With PBE+U, we obtain for the rubidium calcium cobalt fluoride Rb₂CaCoF₆ (P4/mmm) a highest spin moment of any atom of 2.780 μB.
Calculations on Nb₄NaO₅F (P4/mmm) (+1% biaxial strain parallel to (001)) with optB88-vdW yield a volume per atom of 13 Å3/atom.
Calculations on Mo2CoS4 (C2/m) (-2.25% biaxial strain in the (010) plane) with PBE yield a near-Fermi-level density of states (DOS, window half-width ≈ 0.2 eV) of 0.563 states/eV per atom, a strain energy of 13.07 meV per atom and an average in-plane stress (tensile positive) of -6.010 GPa.
With PBE, we obtain for CrWSiN (Pmm2) a net spin moment of 0.1 μ_B/atom.
With PW91, we obtain for pyrargyrite silver orthothioantimonite (at a pressure of 1 GPa) an effective mass of electrons of 0.42 m_e.
With LDA, we obtain for α-hafnium metal a near-Fermi-level density of states (DOS, window half-width ≈ 0.2 eV) of 0.810 states/eV per atom and a Fermi velocity averaged over the Fermi surface of 3.409 10⁵ m/s.
Calculations on the yttrium scandium indium nitride Y₂Sc₄InN₇ (Cm) with PET-OMAD-S (machine-learned potential) yield a shear modulus (VRH average) of 122.5 GPa, a Young's modulus (Voigt–Reuss–Hill average) of 300.4 GPa, a Poisson's ratio from the Hill-averaged bulk and shear moduli of 0.226, a longitudinal sound velocity vl (polycrystalline) of 7.914 km s⁻¹, a transverse elastic wave velocity in the polycrystal of 4.710 km s⁻¹ and a θD^el of 673.5 K.
Experimentally, Sr2NBr (R-3m) has a = 3.932, c = 21.838 Å (diffraction). With PBE, we obtain for strontium nitride bromide (Sr₂NBr) (R-3m) a mass density of 4.452 g cm⁻³, a mean nearest-neighbour (NN) spacing of 2.808 Å, a length of lattice vector a of 3.956 Å, a lattice parameter c of 22.22 Å and a mean distance d_avg of the 6 nearest atoms from the Br site of 3.285 Å.
Calculations on HgPCl (R3m) with PBE+D3(BJ) yield a heat of formation of -0.1 eV/atom.
Measurements on unstrained HfO2 (phase not stated) find an electronic permittivity of 4 (from refractive index squared). With LDA, we obtain for HfO2 (P42/nmc) (+1% biaxial strain in the (001) plane) a mean electronic dielectric constant ε∞ of 5.052.
Calculations on HgCdSSe (P3m1) with PBE yield a shear modulus (VRH average) of 14.85 GPa, a Young's modulus (Voigt–Reuss–Hill average) of 40.32 GPa, an elastic stiffness c11 of 68.18 GPa, an elastic stiffness c12 of 40.21 GPa, an elastic stiffness c13 of 32.56 GPa and an elastic stiffness c33 of 77.97 GPa.
With PET-MAD-S 1.6+D3(BJ) (machine-learned potential), we obtain for the tungsten molybdenum selenide WMoSe₄ (P-6m2) (+2% biaxial strain in (0001), no Poisson relaxation) a strain energy of 10.34 meV per atom and an average in-plane stress (tensile positive) of 3.853 GPa.
With PBE, we obtain for the Rh-Cu-Al compound RhCuAl₂ (P4/mmm) a heat of formation of -0.6 eV/atom.
With HSE06, we obtain for an ultrathin sheet of VZrSe₂Te₂ (+2.4% equibiaxial in-plane strain) a highest spin moment of any atom of 1.811 μB.
With PBEsol, we obtain for LaBCO (Ba₂LaCu₃O₇) (Pmmm) (+3% biaxial strain in (001), no Poisson relaxation) an average in-plane stress (tensile positive) of 8.430 GPa.
With r2SCAN, we obtain for SiO2 (C2) (remark: doubtful) a hole effective mass (harmonic mean over directions) of 3.735 m_e.
With PET-MAD-S 1.6 (machine-learned potential), we obtain for ScY₂BN₄ (P2/m) (remark: without LO-TO splitting) a highest optical phonon frequency at Γ of 692 1/cm.
Calculations on the Rh-Co compound RhCo (R-3m) (uniaxially strained by +1% along [1-100]) with PBEsol yield a volume per atom of 12 Å3/atom.
Calculations on Ni6MoSi6 (P6/mmm) with r2SCAN yield a heat of formation of -0.4 eV/atom.
Calculations on the strontium lanthanum manganese oxide Sr₄La₂Mn₆O₁₃ (Fmmm) with PBE+U yield a net spin moment of 0.4 μ_B/atom.
Calculations on SnSiO₄ (F-43m) with PBE yield a bulk modulus of 98 GPa.
With r2SCAN, we obtain for Al₇P₃As₂Sb₂ (R3m) (-4.5% biaxial strain parallel to (0001)) a volume per atom of 22 Å3/atom.
With PET-OMAD-S (machine-learned potential), we obtain for BiSrO₂I (Cmcm) (uniaxially strained by -1% along [100]) (remark: without LO-TO splitting) a highest optical phonon frequency at Γ of 509 1/cm.
With SevenNet-0 (machine-learned potential), we obtain for Ba₂SiN₂Cl₂ (C2/m) (remark: without LO-TO splitting) a highest optical phonon frequency at Γ of 1038 1/cm.